DFT results

B2Al2P3Sb [Cm, No. 8]
functional: r2SCAN
bulk elastic modulus: 104 GPa

HgLiTlTe2 [I-4m2, No. 119]
functional: AM05
bulk elastic modulus: 29 GPa

Zn2HgBeTe4 [R3m, No. 160]
functional: PET-OMAD-S (machine-learned potential)
bulk elastic modulus: 48 GPa

Hf2InN [P63/mmc]
functional: SevenNet-0 (machine-learned potential)
bulk elastic modulus: 149 GPa

IrSbTe [Pmn2_1, No. 31]
functional: MACE-MPA-0 (machine-learned potential)
bulk elastic modulus: 123 GPa

BiTaSc [I4/mmm, No. 139]
functional: PET-OMAD-S (machine-learned potential)
bulk elastic modulus: 100 GPa

C6H8Br4Hg2N2 [P-1, No. 2]
functional: PET-MAD-S 1.6+D3(BJ) (machine-learned potential)
bulk elastic modulus: 12 GPa

C40 niobium disilicide
functional: PET-OMat-S (machine-learned potential)
bulk elastic modulus: 171 GPa
lab value: bulk modulus 191.5 GPa (single crystal, resonant ultrasound spectroscopy)

Cu3SrGe4O12 [Im-3, No. 204]
functional: MACE-MPA-0 (machine-learned potential)
bulk elastic modulus: 179 GPa

Al4Pt2Mo [R-3m, No. 166]
functional: MACE-MPA-0 (machine-learned potential)
bulk elastic modulus: 179 GPa

ZnCu2SiO4 [C2/m, No. 12]
functional: MACE-MPA-0 (machine-learned potential)
bulk elastic modulus: 131 GPa

AlNaMg2Te4 [I-42m, No. 121]
functional: MACE-MPA-0 (machine-learned potential)
bulk elastic modulus: 28 GPa

MnZrGe [P-62m, No. 189]
functional: PET-OMat-S (machine-learned potential)
bulk elastic modulus: 103 GPa

Sr2UZnO6 [Fm-3m]
functional: PET-OMat-S (machine-learned potential)
bulk elastic modulus: 115 GPa

InHSe [P-1, No. 2]
functional: r²SCAN+D3(BJ)
bulk elastic modulus: 13 GPa

BiLuH2O2S2 [Pm, No. 6]
functional: MACE-MPA-0 (machine-learned potential)
bulk elastic modulus: 48 GPa